Calculated properties

We ran GGA-PBE on InGaN2 in P3m1 (+3% uniaxial strain along [11-20]) and found that its energy relative to the unstrained cell is 6.795 meV/atom and its uniaxial stress, positive in tension is 5.214 GPa.
When manganese mononitride in I-4m2 (+1.5% biaxial strain in the (001) plane) is calculated with GGA-PBE, the strain normal to the (001) plane is -1.980 %.
When Sn4SeTe3 in P4/mmm is calculated with GGA-PBE, the volume is 32 Å³/atom.
We ran MACE-MPA-0 (machine-learned potential) on ScGaAlN3 in I4mm (-3% uniaxial strain along [110]) and found that its energy relative to the unstrained cell is 6.328 meV/atom and its uniaxial stress, positive in tension is -6.789 GPa.
When theta-tantalum nitride is calculated with GGA-PBEsol, the lowest optical phonon at the zone centre (negative if imaginary) is 531.9 cm⁻¹.
We ran GGA-PBE on zinc-blende silver iodide (+3% biaxial strain in the (001) plane, other dimensions held) and found that its mean distance to the nearest neighbour is 2.928 Å, its shortest distance from I to its first shell of neighbours is 2.928 Å and its longest distance from I to its first shell of neighbours is 2.928 Å.
We ran vdW-DF on HfZr3O8 in P-4m2 and found that its calculated band gap is 4.0 eV.
When InAl2As3 in P3m1 (on the lattice of GaAl2As3) is calculated with PBE0@PBE, the calculated smallest direct gap is 2.755 eV.
We ran LDA+U on NiAs2O6 in P-31m and found that its largest spin moment on one atom is 1.815 μB. Measurements on it find an ordered moment of 2.11 μB (for Ni).
We ran revPBE on BaRu2P2 in I4/mmm and found that its volume is 21 Å³/atom.
When Ti3GeO8 in P2/m is calculated with GGA-PBE, the volume is 10 Å³/atom.
We ran HSEsol on La2Y2Lu2O9 in P3m1 (-2.4% uniaxial strain along [0001]) and found that its calculated band gap is 5.1 eV.
We ran rev-vdW-DF2 on H2SeO3 in P1 (at 6 GPa) and found that its hole mass (harmonic mean over directions) is 1.792 m_e.
We ran GGA-PBEsol on Cd2Ge2N3Cl3 in R3 and found that its calculated smallest direct gap is 1.131 eV.
When Li2CoTiO4 in C2/m is calculated with r²SCAN, the calculated band gap is 0.7 eV.
When Al6Se5S in Cm is calculated with r2SCAN+D4, the hole mass (harmonic mean over directions) is 0.523 m_e.